When BaSrHf2O6 [Fm-3m] (biaxially strained by -1.5% in the (001) plane) is calculated with HSE06@PBE, the calculated band-gap energy is 5.43 eV.

When GeSi7 [C2/m] (biaxially strained by -1.5% in the (010) plane) is calculated with DFT-PBEsol, the average volume per atom is 20.0 Å³/atom.

We ran HSE06@PBE on BaSrZr2O6 [Fm-3m] and found that its calculated band-gap energy is 5.14 eV.

We ran PET-OMat-S (machine-learned potential) on Cd6HgTe7 [R3m] (uniaxial strain ∥ [0001]: +1.5%) and found that its average volume per atom is 36.7 Å³/atom.

We ran DFT-PBE on WPBi [Pmn21] and found that its density ρ is 10.97 g/cm^3, its mean nearest-neighbour distance is 2.565 angstrom, its cell parameter a is 3.160 angstrom, its b-axis length is 6.542 angstrom, its c is 6.204 angstrom and its mean bond length between the P site and its 3 nearest neighbours is 2.399 angstrom.

When Nb2CN [P4/mmm] (+3% uniaxial strain along [100]) is calculated with DFT-r2SCAN, the average volume per atom is 11.1 Å³/atom.

We ran DFT (LDA) on InGa4AlSb6 [Cm] (biaxially strained by +1.5% in the (001) plane) and found that its average volume per atom is 29.4 Å³/atom.

In the lab, unstrained Sb2SeTe2 (R-3m) shows a volume of 30.32 Å³/atom (302 K, diffraction). When tetradymite-type Sb2SeTe2 (biaxially strained by -0.8% in the (0001) plane) is calculated with PBE+D3(BJ), the average volume per atom is 29.5 Å³/atom.

We ran DFT-PBEsol on In3Al5N8 [Pm] (in the Ga3Al5N8 lattice) and found that its total (electronic + ionic) dielectric constant is 9.0.

We ran DFT-PBE on a free-standing 2D crystal of In2SeS (remark: doubtful) and found that its conduction band minimum below the vacuum level is 4.72 eV.

We ran DFT-PBEsol on pyrite-type zinc diselenide and found that its Voigt–Reuss–Hill shear modulus is 30.11 GPa, its VRH-averaged elastic modulus E is 78.73 GPa, its C11 is 95.59 GPa, its C12 is 54.47 GPa and its C44 is 38.88 GPa.

When Li6CoO4 [P42/nmc] is calculated with DFT-HSE06, the maximum local spin moment is 2.636 μB.

We ran SevenNet-l3i5 (machine-learned potential) on ScGaN2 [R-3m] and found that its average volume per atom is 10.7 Å³/atom.

When 2H-aluminium nitride (biaxially strained by -0.5% in the (0001) plane) is calculated with DFT-PBEsol, the strain energy is 0.793 meV per atom and the avg. in-plane stress (+ = tension) is -2.322 GPa.

In the lab, Fe (fcc, Fm-3m) shows an ordered moment of 0.7 μB (for Fe, metastable fcc phase). When elemental iron [Fm-3m] is calculated with DFT-PBEsol (remark: doubtful), the maximum local spin moment is 0.389 μB.

When B2 YRh [Pm-3m] (uniaxial strain ∥ [001]: -2.25%) is calculated with PET-OMAD-S (machine-learned potential), the lowest zone-centre optic mode frequency (negative when imaginary) is 147.7 cm^-1.

When unstrained Fe3O4 (inverse spinel, Fd-3m) is measured, the saturation moment per atom is 0.57 μB. When Fe3O4 [Fd-3m] (+0.8% biaxial strain in the (110) plane) is calculated with TPSS (remark: not the ground state), the magnetic moment is 0.86 μB per atom.

When magnesium metasilicate [C2/m] (biaxially strained by -1% in the (001) plane) is calculated with DFT-PBEsol (remark: doubtful), the directional harmonic mean hole mass ⟨1/mh*⟩⁻¹ is 2.843 m0.

We ran DFT-PBEsol on GeSnO4 [Cmmm] and found that its directional harmonic mean hole mass ⟨1/mh*⟩⁻¹ is 1.327 m0.

When TaWSe4 [Pmmn] (uniaxial strain ∥ [001]: +1%) is calculated with DFT (LDA) (remark: doubtful), the DOS near EF (about ±0.4 eV) is 0.464 states/eV per atom.

When Si8C3Ge5 [Cm] (biaxially strained by +1.2% in the (001) plane) is calculated with DFT-PBEsol, the average volume per atom is 16.7 Å³/atom.

When stannite copper cadmium germanium selenide (biaxially strained by +1.5% in the (110) plane) is calculated with DFT-r2SCAN, the strain energy is 3.367 meV per atom and the avg. in-plane stress (+ = tension) is 1.609 GPa.

Experimentally, InN (P63mc) has a volume of 15.39 Å³/atom (diffraction). When wurtzite InN [P63mc] is calculated with DFT-PBE, the average volume per atom is 16.0 Å³/atom.

When antifluorite potassium monoxide is calculated with DFT-r2SCAN, the calculated minimum direct energy gap is 2.433 eV.